Simulation summary

We ran AM05 on the P_Ge defect (site 3 of 5) in Si3Ge5 [No. 156] (doped with 5% phosphorus) (remark: doubtful) and found that its net spin moment of the cell is 0.252 μB and its largest spin moment on one atom is 0.035 μB.
We ran PW91 on the Na_i (q = 0) defect in sulphohalite (Na6S2O8FCl) (36-atom supercell, referenced to the pure elements) (remark: doubtful: it includes the strain energy of another functional's geometry) and found that its formation energy is 2.80 eV.
We ran DFT-LDA on a 2D sheet of FeMnP2Te6 [No. 146] (layer number N = 1) (remark: doubtful: it includes the strain energy of another functional's geometry) and found that its formation energy is 0.12 eV per atom.
We ran PET-MAD-S 1.6 (machine-learned potential) on the (001) surface of WGeSi [Cmcm] (4.6 Å film) and found that its surface energy is 1.83 J/m².
We ran DFT (PBE) on Cu2Sb-type Fe2As and found that its density of states within about 0.4 eV of the Fermi level is 0.979 states/eV per atom, its spin polarisation near the Fermi level is -53.75 % and its largest spin moment on one atom is 2.503 μB. In experiments on it, the ordered moment is 2.05 μB (for Fe, 290 K, Fe II site).
We ran DFT-LDA on GdN [Fm-3m] and found that its magnetic moment is 3.50 μB per atom. Measurements on it find a saturation moment per atom of 3.5 μB.
We ran DFT (PBEsol) on a NiPdSi(10-10) slab [No. 189] (d_slab = 10.7 Å) and found that its density of states within about 0.2 eV of the Fermi level is 0.342 states/eV per atom.
When a beta-SiC(110) slab (film thickness: 6.2 Å, termination: H) is calculated with DFT-LDA, the calculated smallest direct gap is 2.388 eV. In experiments on bulk SiC (cubic, F-43m), the smallest direct gap is 6.0 eV (300 K).
When Br substituting for Te in MoSeTe [P-3m1] (under +1.2% of biaxial strain in the (0001) plane (on the ordered crystal's own axes), 1 in 8) is calculated with MACE-MPA-0 (machine-learned potential) (remark: doubtful: it includes the strain energy of another functional's geometry), the substitution energy is 0.12 eV.
We ran WC on a 2D sheet of ZnBr2 and found that its electron affinity is 3.58 eV.
When a 2D sheet of MoSSe [No. 164] (layer number N = 1) is calculated with LDA+SOC (remark: doubtful), the electron affinity is 3.87 eV.
We ran DFT-LDA on a WC-type MoC(11-20) slab (d_slab = 8.7 Å) and found that its calculated band gap is 0.00 eV. In the lab, bulk MoC (NaCl type, Fm-3m) shows a band gap of 0 eV (a metal, no gap).
When the (100) surface of WP2 [C2/m] (3.7 Å film) is calculated with DFT (PBEsol), the mean distance to the nearest neighbour is 2.422 Å, the distance between the film's outermost nuclei is 1.907 Å and the shortest distance between two atoms is 2.416 Å.
We ran DFT-LDA on a (110) film of LuAuSn (about 7 Å thick, with Zn for the outermost Au) and found that its ionization energy is 4.34 eV.
When W2Mo [P-3m1] is calculated with DFT-LDA, the volume is 15.4 Å³ per atom.
We ran GFN1-xTB (tight binding) on zinc-blende AlAs [No. 216] and found that its volume is 21.7 Å³ per atom. Experimentally, it has a volume of 22.67 Å³/atom (diffraction).